Simulation summary

We ran DFT-r2SCAN on Li4Ni5O7 (P-3m1) and found that its ΔHf is -1.46 eV per atom. When the (21-31) surface of BaAu5 (P6/mmm) is calculated with DFT-r2SCAN, the surface energy is 0.77 J m⁻². When zinc-doped CuInSe2 with a dopant concentration of 10^15 cm⁻³, grown at 350 °C with anion and copper shares of 1 and 0.86 respectively is calculated with HSE (33% exact exchange), the acceptor ionization energy EA is 0.0386 eV. We ran r²SCAN+rVV10 on BaAg4S3 (R-3c) and found that its density is 5.67 g cm⁻³, its formation energy ΔEcp relative to the most competing phases is 65 meV/atom and its cohesive energy per atom is 3.67 eV per atom. When Rb2CaH4 (I4/mmm) is calculated with DFT-HSE06, the calculated bandgap energy is 4.42 eV. When CeZrRe3Ru (P-3m1) is calculated with DFT-PBE, the volume per atom is 18.1 Å^3/atom. In the lab, Th (Fm-3m) shows a band gap of 0 eV (a metal, no gap). We ran DFT-PBE on Th (Pm-3n) and found that its calculated bandgap energy is 0.00 eV. When Ba2Pd2P2H(10-1) (P21) is calculated with DFT-r2SCAN, the surface energy is 0.59 J m⁻². We ran DFT-PBE on the H2N–Si(NH)–NH–Si–NH2 surface dimer (strain ε = −1%) and found that its steric and strain contribution to the energy is 1.03 eV per dimer and its ionization potential (IP) is 3.40 eV. We ran RPBE on the (11-21) surface of ZrTcP (P-62m) and found that its H adsorption energy (RPBE) is -1.03 eV. When Fe8Co15B6 (Fm-3m) is calculated with DFT-r2SCAN, the density is 8.04 g cm⁻³, the formation energy ΔEcp relative to the most competing phases is 145 meV/atom, the cohesive energy per atom is 5.11 eV per atom and the total DOS at the Fermi energy is 0.84 per eV per atom. When the (01-12) surface of Na2BaTe2 (P-3m1) is calculated with r²SCAN+rVV10, the surface energy is 0.38 J m⁻². When LiSi2BO6 (C2) is calculated with DFT-r2SCAN, the density is 2.66 g cm⁻³, the formation energy ΔEcp relative to the most competing phases is 36 meV/atom and the cohesive energy per atom is 6.23 eV per atom. When Tl2SrTa2O7 (I4/mmm) is calculated with DFT-r2SCAN, the magnetization M is 0.00 μB per atom. As measured, MgSe (Fm-3m) has a formation enthalpy of -293 kJ/mol (powder, tabulated experimental enthalpy). We ran DFT-r2SCAN on rock-salt MgSe (Fm-3m) and found that its ΔHf is -1.46 eV per atom. We ran DFT-PBE on antiperovskite Lu3InN (Pm-3m) and found that its density is 10.56 g cm⁻³, its formation energy ΔEcp relative to the most competing phases is -67 meV/atom, its cohesive energy per atom is 4.98 eV per atom and its total DOS at the Fermi energy is 0.39 per eV per atom. We ran DFT-r2SCAN on NaCaAcCl6 (P3) and found that its density is 3.76 g cm⁻³, its formation energy ΔEcp relative to the most competing phases is 20 meV/atom and its cohesive energy per atom is 4.24 eV per atom. We ran VASP (PBE, half hole) on a surface of HO–Si(O)–Si–CCH dimers at a strain of −0.5% and found that its left-atom Si 2p core level shift is 1.12 eV and its Si 2p core-level shift of the right atom is 0.35 eV. When ZrCuSiAs(001) (P4/nmm) is calculated with learned potential, on a structure that it relaxed and DFT didn't, the hydrogen adatom adsorption energy Ead predicted by an ML potential on its own relaxed structure is -0.52 eV, the MLIP adsorption energy of CH3 (MLIP-relaxed structure) is 0.16 eV and the adsorption energy difference E_ads(H) − E_ads(CH3) from MLIP relaxations is -0.68 eV. We ran DFT-r2SCAN on CuGaCl4 (P222) and found that its magnetization M is 0.00 μB per atom. We ran DD-RSH-CAM on HfZrO2(TeO3)2 (P21) and found that its calculated Eg (DD-RSH-CAM) is 5.82 eV. In experiments on LaN (Fm-3m), the volume is 18.50 Å³/atom (diffraction). We ran DFT-r2SCAN on LaN (Cmcm) and found that its volume per atom is 19.7 Å^3/atom. We ran r²SCAN+rVV10 on Sr2SCl2 (P-3m1) and found that its calculated monolayer Eg,dir − Eg is 0.31 eV, its depth of the highest occupied state below the vacuum level in an isolated layer is 7.23 eV, its vacuum-level shift from one side of a freestanding layer to the other is 0.00 eV, its calculated bulk-to-monolayer band-gap widening is 0.11 eV and its areal magnetization of an isolated monolayer is 0 μB per nm². We ran DFT-r2SCAN on the (100) surface of PdCd (P4/mmm) and found that its E_vac − EF is 3.97 eV.